DFT results

When InGa₅ScSb₇ (R3m) is calculated with r²SCAN, the mean atomic volume is 30.7 Å^3/atom.

When NSe₂O (P1̄) (1 GPa) is calculated with HSE06+D3(BJ), the lowest Γ-point phonon frequency excluding acoustic modes (imaginary reported as negative) is 41.35 cm-1.

We ran LDA on Cr₅Pb (Cmmm) (using the V₅Pb cell parameters) (remark: doubtful) and found that its average DOS within approximately ±0.2 eV of the Fermi level is 0.940 states/eV per atom, its degree of spin polarisation around E_F is -46.93 % and its largest on-site spin moment is 1.586 Bohr magnetons.

We ran OFR2 on Au₂Cu₃ (I4/mmm) (3 GPa) and found that its average DOS within approximately ±0.2 eV of the Fermi level is 0.288 states/eV per atom.

We ran B3LYP on GaAl₂AsBi₂ (P3m1) (remark: doubtful: the k-mesh, or the interpolation on it, may be too coarse) and found that its calculated minimum direct energy gap is 0.385 eV.

We ran r²SCAN on HgBeZn₂S₂Se₂ (P2) (under +1.5% shear between [001] and [010]) and found that its strain-induced change in total energy is 0.569 meV atom⁻¹ and its τ_shear is 0.577 GPa.

When TiV₃ (Cmcm) is calculated with PET-OMat-S (machine-learned potential) (remark: without LO-TO splitting), the highest optical phonon frequency at Γ is 245 cm-1.

We ran r2SCAN+rVV10 on MgZrCo (Cmcm) (6 GPa) and found that its mean atomic volume is 17.0 Å^3/atom.

When Sc₆InAlN₈ (R3m) is calculated with TASK, the calculated band gap is 1.16 eV.

We ran PBEsol on CsK2Br3 (I4/mmm) and found that its effective mass of electrons is 0.38 m_0.

In the lab, MgZnO2 (alloy, P63mc) shows a band gap of 4.5 eV (film). When MgZnO₂ (R3m) (biaxial ε_∥ = +1.2%, (101̄0) plane) is calculated with GW (G0W0 from r2SCAN), the calculated band gap is 3.61 eV.

We ran SCAN on HgZn₂SeTe₂ (P2) and found that its average DOS within approximately ±0.4 eV of the Fermi level is 0.049 states/eV per atom.